We ran PBEsol+DMFT on TiMnFe4 (F-43m) and found that its largest long-lived d-shell local moment in the paramagnetic state is 3.305 Bohr magnetons and its instantaneous d-shell moment (maximum over sites) is 3.527 Bohr magnetons. When Hf2Ti2SnS10 (C2/m) (+2.4% biaxial strain in the (100) plane) is calculated with r2SCAN+D3(BJ), the electron effective mass is 0.80 m₀. We ran AM05 on TaRh<sub>2</sub> (Immm, orthorhombic) (remark: doubtful: it includes the strain energy of another functional's geometry) and found that its formation energy per atom is -0.41 eV per atom. We ran MS2 on ZnSiP<sub>2</sub> (Pna2<sub>1</sub>, orthorhombic) (+1.5% [100] uniaxial strain) and found that its median of the optical transition energies is 4.888 eV. We ran hybrid DFT (HSE06) on Pt<sub>5</sub>ZnP (P4/mmm, tetragonal) (at 10 gigapascals) and found that its average DOS within approximately ±0.2 eV of the Fermi level is 0.290 states/eV per atom. We ran DFT (r2SCAN) on Eu<sub>2</sub>Zn<sub>7</sub>Al (P-4m2, tetragonal) and found that its V/N is 19.2 Å³ per atom. We ran DFT (LDA) on BaPdZn<sub>3</sub> (Pm-3m, cubic) and found that its computed band-gap energy is 0.00 eV. When AsTe (Fm-3m) is calculated with SCAN, the V/N is 25.0 Å³ per atom. When Ba<sub>3</sub>P<sub>2</sub>O<sub>2</sub>Se<sub>6</sub> (P-3m1, trigonal) is calculated with evGW0@r2SCAN, the computed band-gap energy is 2.80 eV. When CuAu<sub>5</sub>Ga<sub>2</sub>Bi<sub>2</sub> (P3m1, trigonal) is calculated with PET-OMat-S (machine-learned potential) (remark: without LO-TO splitting), the highest optical phonon frequency at Γ is 183 cm^-1. When Al<sub>4</sub>GaN<sub>4</sub>As (I-4m2, tetragonal) (-1.5% [001] uniaxial strain) is calculated with DFT (r2SCAN), the mean transverse normal strain is 0.563 %. When GeHfO<sub>4</sub> (Amm2, orthorhombic) is calculated with DFT (PBEsol), the lowest ω<sub>opt</sub>(Γ) (< 0 if imaginary) is 11.27 cm^-1, the orientationally averaged electronic relative permittivity ε<sub>r</sub>,∞ is 2.405 and the isotropically averaged refractive index n(λ → ∞) is 1.551. As measured, B (amorphous) has a smallest direct gap of 2.08 eV (298 K, onset of direct absorption, tentative assignment, 0.37 um film, optical absorption). We ran GLLB-SC on α-B (R-3m, rhombohedral) (biaxial ε<sub>∥</sub> = +0.8%, (11-20) plane) and found that its computed min. direct gap is 2.379 eV. We ran hybrid DFT (HSE06) on LiAgCrO<sub>4</sub> (I-4, tetragonal) (+1.2% [001] uniaxial strain) and found that its computed band-gap energy is 3.23 eV. We ran DFT (PBEsol) on RbCdCl2Br (P4/mmm) (-1% uniaxial strain along [001]) and found that its computed min. direct gap is 2.003 eV. Measurements on C (Fd-3m) find a volume of 5.67 Å³/atom (diffraction). We ran mBEEF on C (C2/m, monoclinic) and found that its V/N is 6.0 Å³ per atom. When unstrained LiLa2RuO6 (P21/c) is measured, the ordered moment is 2.2 μB (powder, for Ru, neutron diffraction). When LiLa2RuO6 (C2/m) (-3.6% biaxial strain in the (001) plane) is calculated with HLE16, the largest on-site spin moment is 2.028 Bohr magnetons. When UPtSn (P-62m, hexagonal) is calculated with hybrid DFT (HSE06), the average DOS within approximately ±0.2 eV of the Fermi level is 0.380 states/eV per atom, the spin polarisation near the Fermi level is 62.99 % and the largest on-site spin moment is 2.622 Bohr magnetons. We ran DFT (r2SCAN) on Ir5Ni2Si2Ge2 (P3m1) (on the lattice of Co5Ni2Si2Ge2) and found that its computed band-gap energy is 0.00 eV. We ran DFT (LDA) on CdHgZnTe3 (P3m1) and found that its V/N is 31.2 Å³ per atom. In experiments on Cu2MnGeSe4 (Pmn21), the band gap is 1.48 eV. We ran DFT (r2SCAN) on stannite-type Cu<sub>2</sub>MnGeSe<sub>4</sub> (remark: doubtful: the gap is so narrow that the bands may be crossed or inverted) and found that its computed band-gap energy is 0.09 eV. We ran BLYP on C15 TaCo2 (Fd-3m) and found that its average DOS within approximately ±0.2 eV of the Fermi level is 1.424 states/eV per atom, its spin polarisation near the Fermi level is -21.93 % and its largest on-site spin moment is 0.381 Bohr magnetons. When CrPd2 (P21/m) (+2.4% biaxial strain in the (001) plane, other dimensions held) is calculated with DFT (PBEsol), the average DOS within approximately ±0.4 eV of the Fermi level is 1.161 states/eV per atom, the largest on-site spin moment is 2.937 Bohr magnetons and the mean in-plane stress (negative in compression) is 7.957 GPa. As measured, unstrained Sr2Fe2O5 (Ima2) has a volume of 13.57 Å³/atom (diffraction). We ran DFT (PBEsol) on Sr2Fe2O5 (Pbcm) (-0.8% uniaxial strain along [010]) and found that its V/N is 12.8 Å³ per atom.